{"formula": "Sc2RuZn4", "sg": "P4/nmm", "case": "copper at the zinc position, 1 in 16", "xc": "HSE", "substitution energy E_sub [eV]": 0.38}
{"formula": "K2Ag2GeSe4", "sg": "Fddd", "lab value": "a = 6.613, b = 13.776, c = 21.822 Å (on the paper's own axes); K2Ag2GeSe4 (orthorhombic): density = 4.56 g/cm³ (X-ray density)", "xc": "r²SCAN", "lattice parameter a [Å]": 6.657, "lattice parameter b [Å]": 13.87, "c-axis length [Å]": 21.88, "ρ_calc [g/cm3]": 4.486, "average nearest-neighbor distance [Å]": 2.627, "minimum distance between any two atoms [Å]": 2.379}
{"formula": "AuAl", "sg": "P-6m2", "case": "germanium at the aluminum position, 1 in 12", "xc": "GGA-PBEsol", "mean density of states in a window of roughly ±0.4 eV centred on EF [states/eV per atom]": 0.285}
{"formula": "RhPCl2", "sg": "P3m1", "case": "sheet, 3 layers", "xc": "HSE06+D3", "cleavage energy [J m⁻²]": 0.25}
{"formula": "Pb3SnSe4", "sg": "Cmmm", "case": "Bi substituting for Pb (site 2 of 2), 16.7% Bi", "xc": "HSE12", "remark": "doubtful", "total magnetic moment per cell [μ_B]": 0.000, "highest spin magnetic moment among all atomic sites [μ_B]": 0.000}
{"formula": "In3Se", "sg": "R-3m", "case": "(10-10) surface, 6.8 Å film", "xc": "HISS", "mean density of states in a window of roughly ±0.2 eV centred on EF [states/eV per atom]": 0.263}
{"formula": "WMo2O8", "case": "neutral tungsten-on-molybdenum antisite in a sheet, 33-atom cell, from the pure elements", "xc": "GGA-PBEsol", "formation enthalpy [eV]": -0.08}
{"formula": "TiAl3", "case": "(111) film, about 9 Å thick", "xc": "r²SCAN", "calculated band gap Eg [eV]": 0.00}
{"formula": "HfAuAl", "sg": "P-62m", "case": "(10-10) surface, 5.8 Å film", "xc": "v2-sregTM", "mean density of states in a window of roughly ±0.2 eV centred on EF [states/eV per atom]": 0.940}
{"formula": "Sr4Mg3Ag", "sg": "P4/mmm", "xc": "r²SCAN", "mean density of states in a window of roughly ±0.2 eV centred on EF [states/eV per atom]": 0.798}
{"formula": "Sc3Pd2Cu", "sg": "P4/mmm", "xc": "optB86b-vdW", "remark": "doubtful: it includes the strain energy of another functional's geometry", "E_f [eV per atom]": -0.70}
{"formula": "IrRh3Cu3", "sg": "P6_3/m", "case": "(0001) surface, 10.8 Å film", "xc": "r²SCAN+SOC", "mean density of states in a window of roughly ±0.2 eV centred on EF [states/eV per atom]": 1.047}
{"formula": "Y3SeS2", "sg": "P-3m1", "case": "neutral S interstitial, 24-atom cell, from the pure elements", "xc": "GGA-PBEsol", "formation enthalpy [eV]": 1.51}
{"formula": "NbCoGe", "sg": "Pnma", "case": "(001) surface, 7.1 Å film", "xc": "r²SCAN", "calculated band gap Eg [eV]": 0.00}
{"formula": "strontium dithionate", "case": "2D sheet", "xc": "r²SCAN", "calculated largest energy gap near the Fermi level [eV]": 6.459, "calculated highest occupied to lowest unoccupied eigenvalue gap [eV]": 6.459}
{"formula": "indium(III) arsenide", "case": "manganese at the indium position, 12.5% Mn", "xc": "BEEF-vdW", "total magnetic moment per cell [μ_B]": 3.969, "highest spin magnetic moment among all atomic sites [μ_B]": 3.888}